According to TM, Rb₃NbSe₂Te₂ in Fmm2, No. 42 (remark: doubtful: it includes the strain energy of another functional's geometry) has a ΔEf of -0.97 eV atom⁻¹.

At the DFT-LDA level, ZrTiSiGe in Pmmm, No. 47 shows an electronic density of states near the Fermi level (within about 0.2 eV) of 0.554 states/eV per atom and a ⟨vF⟩ of 3.588 10⁵ m/s.

According to r²SCAN, Co₂ZrSi₂ in I4/mmm, No. 139 has an electronic density of states near the Fermi level (within about 0.2 eV) of 0.448 states/eV per atom.

At the HSE level, Ba₆TiO₈ in Fm3̄m, No. 225 shows a calculated energy band gap of 3.37 eV.

At the GGA-PBEsol level, Hg₂Mg₄S₂Te₃Se in Cm, No. 8 shows a ΔEf of -0.75 eV atom⁻¹.

At the rigid-ion Morse (force field) level, BaCaTi₂O₆ in Pmm2, No. 25 (remark: doubtful) shows a cell volume per atom of 12.1 Å^3/atom.

According to r²SCAN+D3(BJ), beta-InSe in P63/mmc (started as P63/mmc) has a ΔEf of -0.67 eV atom⁻¹. Experimentally, InSe (rhombohedral, R3m) has a formation enthalpy of -118 kJ/mol (298 K).

At the GGA-PBEsol level, Sc₂RuPt in Fm3̄m, No. 225 shows a cell volume per atom of 16.4 Å^3/atom.

At the GGA-PBEsol level, KTiTe2 in R3m shows a stiffness matrix element C12 of 15.64 GPa, a stiffness matrix element C13 of 25.11 GPa, a stiffness matrix element C33 of 69.55 GPa, a stiffness matrix element C44 of 22.85 GPa, a largest single-site spin moment (m_max) of 0.854 Bohr magnetons and a Voigt-Reuss-Hill Poisson ratio ν_VRH of 0.252.

According to SevenNet-0 (machine-learned potential), Co₂NiCu₂ in R3̄m, No. 166 has a cell volume per atom of 11.3 Å^3/atom.

At the G0W0+BSE level, CdAuF₅ in P1̄, No. 2 (-2.25% biaxial strain in (001), no Poisson relaxation) shows a binding energy of the first direct exciton of 4.303 eV, an energy of the first bright exciton of 5.616 eV and a BSE refractive index at 589 nm of 1.544.

According to GGA-PBEsol, SrGeTe₂ in P4/mmm, No. 123 has a CBM effective mass of 0.13 m0.

According to WC, B27 titanium monosilicide (shear strain of +4.5% between the [001] and [010] directions) has a calculated energy band gap of 0.00 eV. Measurements on unstrained TiSi (Pnma) find a band gap of 0 eV (metallic, no gap).

At the GGA-PBEsol level, Ti₄Ru₃Cu in C2/m, No. 12 shows a ΔEf of -0.57 eV atom⁻¹.

At the MACE-MPA-0 (machine-learned potential) level, SrAu₂O₂ in I4₁/amd, No. 141 shows a stiffness matrix element C11 of 91.71 GPa, a stiffness matrix element C12 of 22.93 GPa, a stiffness matrix element C13 of 46.35 GPa, a stiffness matrix element C33 of 147.6 GPa and a stiffness matrix element C44 of -30.95 GPa.

At the HSE06+D3(BJ) level, CH3N3O2S in P-1 (at 1.5 GPa) shows a cell volume per atom of 10.4 Å^3/atom. In the lab, CH3N3O2S (P-1) at ambient pressure shows a volume of 11.45 Å³/atom (120 K, diffraction).

At the r²SCAN level, Sb₂S₂Se in Immm, No. 71 shows a cell volume per atom of 27.1 Å^3/atom.

According to SCAN+rVV10, scandium diboride in Cmcm, No. 63 has an electronic density of states near the Fermi level (within about 0.2 eV) of 0.460 states/eV per atom.

According to HSE06+D3(BJ), C₂H₂N₆O₄ in P2₁/c, No. 14 (remark: doubtful) has a direction-averaged hole mass mh (harmonic mean) of 5.862 m0.

At the SG4 level, Tl2ZnF4 in I4/mmm shows a cell volume per atom of 16.8 Å^3/atom.

According to r²SCAN, In₅AlP₅Sb in Pmm2, No. 25 (+2% [100] uniaxial strain, lateral dimensions fixed) has a CBM effective mass of 0.07 m0.

At the r²SCAN level, V4FeSe4 in I4/m (remark: doubtful) shows a cell volume per atom of 16.9 Å^3/atom.

At the r²SCAN level, SrMgNi₄Sn₂ in R3̄m, No. 166 shows a crystal density of 6.842 g cm⁻³, a ⟨dNN⟩ of 2.588 Å, a unit-cell edge length a of 4.289 Å, a unit-cell edge length c of 26.70 Å and an average distance from the Ni site to its first coordination shell of 2.733 Å.

According to DFT-LDA, Sn4PbAs2 in P1 (remark: doubtful: it includes the strain energy of another functional's geometry) has a ΔEf of 0.05 eV atom⁻¹.

At the r²SCAN level, zinc diarsenide in Pa3̄, No. 205 shows a crystal density of 6.037 g cm⁻³, a ⟨dNN⟩ of 2.445 Å, a unit-cell edge length a of 6.187 Å and a shortest distance between zinc and a neighbouring atom of 2.596 Å. Experiment gives ZnAs2 (P21/c) a density of 5.08 g/cm³.

At the HSE level, DyPtPb in F4̄3m, No. 216 (keeping the DyAuPb lattice) shows a magnetic moment per atom of 1.81 Bohr magnetons per atom.

According to MACE-MPA-0 (machine-learned potential), Mo5Cu in C2/m (remark: without LO-TO splitting) has a top zone-centre optical mode of 197 1/cm.

At the GGA-PBEsol level, CZGS in Fmm2, No. 42 shows a cell volume per atom of 18.2 Å^3/atom.

At the RPA@r²SCAN level, BaRhO₆I in P312, No. 149 shows a ΔEf of -1.27 eV atom⁻¹.

At the PET-OMAD-S (machine-learned potential) level, Ti₂NbCo₄Ge₄ in Immm, No. 71 (ε_biax = +0.75% in the (010) plane) shows a cell volume per atom of 13.5 Å^3/atom.

At the evGW0@r²SCAN level, Pb₂CdSn₂S₅ in R3m, No. 160 shows a calculated minimum direct band gap of 0.452 eV.

According to r²SCAN, scandium niobate in Cmmm, No. 65 (-0.8% strain applied along the [100] axis) has a CBM effective mass of 0.89 m0.